Computed values

At the PET-OMAD-S (machine-learned potential) level, marcasite-type RuP₂ shows a volume per atom of 14.3 Å^3/atom. In the lab, it shows a volume of 14.42 Å³/atom (diffraction).
According to DFT-r2SCAN, β-AlLi (Fd3̄m) ((001) plane strained biaxially by +1%) has a room-temperature resistivity of 36.9 uOhm cm. In experiments on unstrained AlLi (NaTl type, Fd-3m), the resistivity is 10 μΩ cm (approximate value).